DFT results

monoclinic Au5Ta in C2/m, monoclinic, 3 GPa by HSE06 hybrid DFT → volume 17.3 Å³ per atom
tetragonal LaPdSi2Zn in I-4m2, tetragonal by OFR2 → volume 17.9 Å³ per atom
tetragonal CuPS3 in P42/mnm, tetragonal, 6 GPa by GGA-PBEsol → volume 17.3 Å³ per atom
tetragonal CsF3Li2 in I4/mmm, tetragonal by AM05 → volume 13.8 Å³ per atom
orthorhombic IrMoPtW in Pmmm, orthorhombic by DFT-LDA → volume 14.6 Å³ per atom
cubic AlCuNiTi in F-43m, cubic by GGA-PBEsol → volume 12.8 Å³ per atom
L10 MnPd in P4/mmm by GGA-PBEsol → volume 14.2 Å³ per atom [experimental value: volume 14.84 Å³/atom (diffraction)]
tetragonal Ba2PtSe in P4/mmm, tetragonal by GGA-PBEsol → volume 33.4 Å³ per atom
Ta2NbPt in Fm-3m by SevenNet-0 (machine-learned potential) → volume 17.3 Å³ per atom
Hf3N4 in R-3m by r2SCAN meta-GGA → volume 12.0 Å³ per atom [experimental value: Hf3N4 (I-43d): volume 10.75 Å³/atom (diffraction)]
cubic GaGePt in F-43m, cubic by PET-MAD-S 1.6 (machine-learned potential) → volume 17.6 Å³ per atom
Ge2Si in Imm2 by optB88-vdW → volume 22.9 Å³ per atom
tetragonal AlIr2Mg in P4/mmm, tetragonal by HSE06 hybrid DFT → volume 13.9 Å³ per atom
orthorhombic AlAs2Ga2N in Imm2, orthorhombic, uniaxially strained by +2.25% along [100] by DFT-LDA → volume 17.9 Å³ per atom
orthorhombic F3H2P in Cmcm, orthorhombic, 1.5 GPa by PBEsol+D3 → volume 9.7 Å³ per atom
hexagonal AlAsC2Zr4 in P-6m2, hexagonal by PET-OMAD-S (machine-learned potential) → volume 16.5 Å³ per atom